First-principles data

1. KMo₃Te₃(0001) slab (P6₃/m), slab thickness = 6.8 Å: PBE work function 3.9 eV
2. CoAg(112̄0) slab (P6̄m2), slab thickness = 6.8 Å: PBE work function 4.3 eV
3. Ge₃Bi₃Sb₂AsSe₁₂, 2D sheet: PBEsol (remark: doubtful) work function 4.9 eV
4. Ni₃Sn₂Bi₂(110) slab (C2/m), slab thickness = 7.7 Å: LDA work function 4.4 eV
5. Hf₃P₂(010) slab (Pnma), slab thickness = 5.3 Å: PBEsol work function 3.9 eV
6. TiPtSe3Te, sheet: PBE (remark: doubtful) work function 4.4 eV
7. 1T-VTe₂ (P3̄m1), 2D sheet, 2-layer-thick film: r²SCAN+rVV10 (remark: doubtful) work function 4.7 eV; vs measured: VTe2 (P-3m1): work function = 4.7 eV (film, 1 layer, (001) face, 300 K, synchrotron photoemission)
8. ordered Ta₀.₅Nb₀.₅C(110) slab (P4/mmm), slab thickness = 6.7 Å: PBEsol work function 3.6 eV